Computed values

compound, symmetry, system, method, remark, result, observed
SnGeO4, I-4, -, optB86b-vdW, -, E_f -1.58 eV per atom, -
CuS2C2O6F6, P-1, -, SevenNet-0+D3(BJ) (machine-learned potential), -, cell volume per atom 12.7 Å³ per atom, volume = 13.02 Å³/atom (diffraction)
In2AlSb3, Cmcm, -, HLE17, -, calculated band gap Eg 0.00 eV, -
FeTi2Ge2, P4/mbm, -, GAM, doubtful: it relaxed to a cell whose proportions differ from the given one's by over 8%, cell volume per atom 14.9 Å³ per atom, -
Fe4CoNi3, P4mm, "+3% biaxial strain in the (100) plane, other dimensions held", GGA-PBEsol, -, average DOS within approximately ±0.2 eV of the Fermi level 1.036 states/eV per atom; spin polarization P close to the Fermi level -54.53 %; largest atomic spin magnetic moment 2.602 μB; energy relative to the unstrained structure 26.47 meV/atom; direction-averaged in-plane stress σip (positive for tension) 12.70 GPa, -
Cd6S5Te, R3, -, HSE06 hybrid DFT, -, calculated band gap Eg 1.88 eV, -
C5N4, R3c, +2% biaxial strain in the (11-20) plane, HSE06+D3, -, calculated minimum direct band gap 7.721 eV; median optical transition energy 10.38 eV; energy relative to the unstrained structure 0.077 meV/atom; direction-averaged in-plane stress σip (positive for tension) 0.358 GPa, -
alpha-CsPbBr3, -, +1% uniaxial strain along [110], GW (G0W0@LDA), -, calculated band gap Eg 2.63 eV, -
Be8HfSc3, Fmmm, -, PBEsol+SOC, -, average DOS within approximately ±0.4 eV of the Fermi level 0.649 states/eV per atom, -
Ag2Al, Cmmm, -0.5% uniaxial strain along [010], r2SCAN meta-GGA, -, cell length a 4.189 angstrom; b 12.41 angstrom; unit cell dimension c 3.791 angstrom; density 8.177 g/cm³; average nearest-neighbor distance 2.782 angstrom; shortest Al–X distance (X in the first shell) 2.769 angstrom, "unstrained Ag2Al (Mg type (hP2), P63/mmc): density = 8.12 g/cm³"
In5As3S3, Pmm2, +2.4% biaxial strain in the (010) plane, GGA-PBEsol, -, cell volume per atom 29.2 Å³ per atom, -
Sn2Cd2SeTe3, I4/mmm, -, r2SCAN meta-GGA, -, cell volume per atom 28.9 Å³ per atom, -
Na2GaH5, P4/mmm, -, N12, -, calculated minimum direct band gap 0.855 eV, -
Sr2SnGeP4, I-4, -, WC, -, CBM effective mass 0.51 mₑ, -
CeIrAl4Ga2, P4/mmm, -, r2SCAN meta-GGA, without LO-TO splitting, maximum zone-center phonon frequency (no LO-TO splitting) 360 cm-1, -
ordered Mg0.25Cd0.75Te, R3m, -, HSE06 hybrid DFT, -, calculated band gap Eg 1.82 eV, -